{"compound": "Li2HgSnTe4", "space_group": "I-42m, No. 121", "method": "r²SCAN", "remark": "doubtful", "lattice thermal conductivity (κ_xx + κ_yy + κ_zz)/3 at 300 K [W/m-K]": 1.644, "κ_L (⊥ c, 300 K) [W/m-K]": 1.864}
{"compound": "barium aluminum tantalate", "space_group": "Fm-3m, No. 225", "system": "pressurized to 5 GPa", "method": "PET-OMat-S (machine-learned potential)", "lattice thermal conductivity (κ_xx + κ_yy + κ_zz)/3 at 300 K [W/m-K]": 9.023, "direction-averaged lattice contribution to the thermal conductivity at 300 K with every element isotopically pure [W/m-K]": 9.065}
{"compound": "yttrium tantalate", "space_group": "I41/amd, No. 141", "method": "PBEsol", "lattice thermal conductivity (κ_xx + κ_yy + κ_zz)/3 at 300 K [W/m-K]": 2.870, "κ_L (⊥ c, 300 K) [W/m-K]": 2.756, "c-axis κ_lat at 300 K [W/m-K]": 3.096, "direction-averaged lattice contribution to the thermal conductivity at 300 K with every element isotopically pure [W/m-K]": 2.870}
{"compound": "2H-tin disulfide", "space_group": "P-3m1, No. 164", "method": "PET-MAD-S 1.6+D3(BJ) (machine-learned potential)", "lattice thermal conductivity (κ_xx + κ_yy + κ_zz)/3 at 300 K [W/m-K]": 10.23, "κ_L (⊥ c, 300 K) [W/m-K]": 14.38, "c-axis κ_lat at 300 K [W/m-K]": 1.915, "direction-averaged lattice contribution to the thermal conductivity at 300 K with every element isotopically pure [W/m-K]": 10.46, "measured": "SnS2 (P-3m1): thermal conductivity 3.45 W/(m K) (nanostructure, 16 nm, in the basal plane, 295 K, microfabricated thermoelectric measurement platform)"}
{"compound": "In2GaAlN4", "space_group": "R3m", "method": "PET-OMAD-S+D3(BJ) (machine-learned potential)", "lattice thermal conductivity (κ_xx + κ_yy + κ_zz)/3 at 300 K [W/m-K]": 62.32, "κ_L (⊥ c, 300 K) [W/m-K]": 73.17, "direction-averaged lattice contribution to the thermal conductivity at 300 K with every element isotopically pure [W/m-K]": 63.88}
{"compound": "alpha-NaFeO2-type SrHfN2", "space_group": "R-3m", "method": "PET-MAD-S 1.6 (machine-learned potential)", "lattice thermal conductivity (κ_xx + κ_yy + κ_zz)/3 at 300 K [W/m-K]": 7.235, "κ_L (⊥ c, 300 K) [W/m-K]": 7.893, "c-axis κ_lat at 300 K [W/m-K]": 5.919, "direction-averaged lattice contribution to the thermal conductivity at 300 K with every element isotopically pure [W/m-K]": 7.278}
{"compound": "ScZnAlO4", "space_group": "R3m", "method": "PBEsol", "remark": "doubtful: two programs disagree under PBEsol", "lattice thermal conductivity (κ_xx + κ_yy + κ_zz)/3 at 300 K [W/m-K]": 15.98, "c-axis κ_lat at 300 K [W/m-K]": 10.24}
{"compound": "Mg4SSe3", "space_group": "Pm-3m, No. 221", "system": "uniaxial strain ∥ [110]: +0.8%", "method": "PBEsol", "remark": "doubtful: the k-mesh, or the interpolation on it, may be too coarse", "lattice thermal conductivity (κ_xx + κ_yy + κ_zz)/3 at 300 K [W/m-K]": 7.738, "direction-averaged lattice contribution to the thermal conductivity at 300 K with every element isotopically pure [W/m-K]": 7.866}
{"compound": "LiBa2CuP2", "space_group": "P-6m2, No. 187", "method": "r²SCAN", "lattice thermal conductivity (κ_xx + κ_yy + κ_zz)/3 at 300 K [W/m-K]": 1.761, "κ_L (⊥ c, 300 K) [W/m-K]": 1.618, "c-axis κ_lat at 300 K [W/m-K]": 2.047, "direction-averaged lattice contribution to the thermal conductivity at 300 K with every element isotopically pure [W/m-K]": 1.786}
{"compound": "2H-InCuO2", "space_group": "P63/mmc", "method": "PET-MAD-S 1.6 (machine-learned potential)", "lattice thermal conductivity (κ_xx + κ_yy + κ_zz)/3 at 300 K [W/m-K]": 18.90, "κ_L (⊥ c, 300 K) [W/m-K]": 16.90, "c-axis κ_lat at 300 K [W/m-K]": 22.89, "direction-averaged lattice contribution to the thermal conductivity at 300 K with every element isotopically pure [W/m-K]": 19.32}
{"compound": "AlB4N5", "space_group": "R3m, No. 160", "system": "(0001) in-plane biaxial strain of +1%", "method": "PET-OMat-S+D3(BJ) (machine-learned potential)", "lattice thermal conductivity (κ_xx + κ_yy + κ_zz)/3 at 300 K [W/m-K]": 167.9, "κ_L (⊥ c, 300 K) [W/m-K]": 216.3, "direction-averaged lattice contribution to the thermal conductivity at 300 K with every element isotopically pure [W/m-K]": 200.8}
{"compound": "CdZn3Ge2O8", "space_group": "R-3m, No. 166", "method": "r²SCAN", "remark": "doubtful: two programs disagree under PBEsol", "lattice thermal conductivity (κ_xx + κ_yy + κ_zz)/3 at 300 K [W/m-K]": 4.995, "κ_L (⊥ c, 300 K) [W/m-K]": 5.182, "c-axis κ_lat at 300 K [W/m-K]": 4.621, "direction-averaged lattice contribution to the thermal conductivity at 300 K with every element isotopically pure [W/m-K]": 5.046}
{"compound": "magnesium boron nitride", "space_group": "P4/mmm, No. 123", "system": "(001) in-plane biaxial strain of -3%", "method": "PET-MAD-S 1.6 (machine-learned potential)", "lattice thermal conductivity (κ_xx + κ_yy + κ_zz)/3 at 300 K [W/m-K]": 23.15, "κ_L (⊥ c, 300 K) [W/m-K]": 27.59, "c-axis κ_lat at 300 K [W/m-K]": 14.29, "direction-averaged lattice contribution to the thermal conductivity at 300 K with every element isotopically pure [W/m-K]": 24.08}
{"compound": "SrMg2P2", "space_group": "P-3m1, No. 164", "system": "uniaxial strain ∥ [0001]: +0.8%", "method": "PET-MAD-S 1.6+D3(BJ) (machine-learned potential)", "lattice thermal conductivity (κ_xx + κ_yy + κ_zz)/3 at 300 K [W/m-K]": 7.325, "κ_L (⊥ c, 300 K) [W/m-K]": 7.836, "c-axis κ_lat at 300 K [W/m-K]": 6.304, "direction-averaged lattice contribution to the thermal conductivity at 300 K with every element isotopically pure [W/m-K]": 7.432}
{"compound": "calcium peroxide", "space_group": "Immm, No. 71", "method": "PET-OMat-S (machine-learned potential)", "lattice thermal conductivity (κ_xx + κ_yy + κ_zz)/3 at 300 K [W/m-K]": 9.607, "direction-averaged lattice contribution to the thermal conductivity at 300 K with every element isotopically pure [W/m-K]": 9.695}
{"compound": "BaBi2O6", "space_group": "P-31m, No. 162", "method": "PET-OMat-S (machine-learned potential)", "lattice thermal conductivity (κ_xx + κ_yy + κ_zz)/3 at 300 K [W/m-K]": 3.429, "κ_L (⊥ c, 300 K) [W/m-K]": 3.975, "c-axis κ_lat at 300 K [W/m-K]": 2.336, "direction-averaged lattice contribution to the thermal conductivity at 300 K with every element isotopically pure [W/m-K]": 3.437}
{"compound": "MgZn2O3", "space_group": "Imm2, No. 44", "method": "r²SCAN", "lattice thermal conductivity (κ_xx + κ_yy + κ_zz)/3 at 300 K [W/m-K]": 33.22, "direction-averaged lattice contribution to the thermal conductivity at 300 K with every element isotopically pure [W/m-K]": 35.81}
{"compound": "Al5As2Sb3", "space_group": "I-4m2, No. 119", "system": "(001) in-plane biaxial strain of -2%", "method": "PET-OMAD-S+D3(BJ) (machine-learned potential)", "lattice thermal conductivity (κ_xx + κ_yy + κ_zz)/3 at 300 K [W/m-K]": 22.83, "κ_L (⊥ c, 300 K) [W/m-K]": 25.50, "direction-averaged lattice contribution to the thermal conductivity at 300 K with every element isotopically pure [W/m-K]": 23.12}
{"compound": "Mg2SeTe", "space_group": "R-3m, No. 166", "system": "pressurized to 1 GPa", "method": "PET-OMAD-S (machine-learned potential)", "lattice thermal conductivity (κ_xx + κ_yy + κ_zz)/3 at 300 K [W/m-K]": 3.269, "κ_L (⊥ c, 300 K) [W/m-K]": 3.122, "c-axis κ_lat at 300 K [W/m-K]": 3.564, "direction-averaged lattice contribution to the thermal conductivity at 300 K with every element isotopically pure [W/m-K]": 3.324}
{"compound": "calcite CaCO3", "space_group": "R-3c", "method": "PET-MAD-S 1.6 (machine-learned potential)", "lattice thermal conductivity (κ_xx + κ_yy + κ_zz)/3 at 300 K [W/m-K]": 3.491, "κ_L (⊥ c, 300 K) [W/m-K]": 3.282, "c-axis κ_lat at 300 K [W/m-K]": 3.909, "direction-averaged lattice contribution to the thermal conductivity at 300 K with every element isotopically pure [W/m-K]": 3.508, "measured": "thermal conductivity 3.6 W/(m K) (calcite, average value), thermal conductivity 4.6 W/(m K) (calcite, single crystal, in the basal plane, 273 K), thermal conductivity 5.5 W/(m K) (calcite, along c, 273 K)"}
{"compound": "ceria (CeO2)", "system": "uniaxial strain ∥ [001]: +0.75%", "method": "PET-OMat-S+D3(BJ) (machine-learned potential)", "lattice thermal conductivity (κ_xx + κ_yy + κ_zz)/3 at 300 K [W/m-K]": 13.84, "κ_L (⊥ c, 300 K) [W/m-K]": 13.27, "c-axis κ_lat at 300 K [W/m-K]": 14.96, "direction-averaged lattice contribution to the thermal conductivity at 300 K with every element isotopically pure [W/m-K]": 13.86, "measured": "unstrained CeO2 (Fm-3m): thermal conductivity 12.1 W/(m K) (typical insulator ceramic), thermal conductivity 11.5 W/(m K) (ceramic, 310.9 K, bulk density 6.20 g/cm3), thermal conductivity 11.5 W/(m K) (ceramic, 311 K, bulk density 6.20 g/cm3, not fully dense)"}
{"compound": "Mg2SeS", "space_group": "Pmc21, No. 26", "method": "r²SCAN", "lattice thermal conductivity (κ_xx + κ_yy + κ_zz)/3 at 300 K [W/m-K]": 14.98, "direction-averaged lattice contribution to the thermal conductivity at 300 K with every element isotopically pure [W/m-K]": 15.90}
{"compound": "magnesium cyanamide", "space_group": "R-3m, No. 166", "system": "(11-20) in-plane biaxial strain of +1%", "method": "r²SCAN", "remark": "doubtful: two programs disagree under PBEsol", "lattice thermal conductivity (κ_xx + κ_yy + κ_zz)/3 at 300 K [W/m-K]": 25.57, "c-axis κ_lat at 300 K [W/m-K]": 30.63, "direction-averaged lattice contribution to the thermal conductivity at 300 K with every element isotopically pure [W/m-K]": 26.57}
{"compound": "Mg2ZnO3", "space_group": "P-6m2", "system": "+2% biaxial strain in the (0001) plane", "method": "PET-OMAD-S (machine-learned potential)", "lattice thermal conductivity (κ_xx + κ_yy + κ_zz)/3 at 300 K [W/m-K]": 20.72, "κ_L (⊥ c, 300 K) [W/m-K]": 17.60, "c-axis κ_lat at 300 K [W/m-K]": 26.96, "direction-averaged lattice contribution to the thermal conductivity at 300 K with every element isotopically pure [W/m-K]": 21.24}